Computed values

Compound & Symmetry & Case & Functional & Result & experiment \\
\hline
Au3Cu7 & C2/m & +1.2% uniaxial strain along [100] & EAM (force field) & energy relative to the unstrained cell 0.752 meV/atom; uniaxial stress, positive in tension 1.500 GPa & - \\
KVN2 & Fd-3m & - & SG4 & Poisson's ratio (Hill average) 0.367; longitudinal speed of sound in a polycrystal 7.289 km/s; transverse speed of sound in a polycrystal 3.338 km/s; elastic Debye temperature 433.4 K & - \\
SiSe2 & P6_322 & - & r²SCAN+rVV10 & volume 33 Å³/atom & SiSe2 (Ibam): volume 28.25 Å³/atom (diffraction) \\
MgSn3N4 & Pm-3m & - & vdW-DF-cx & energy of formation -0.1 eV/atom & - \\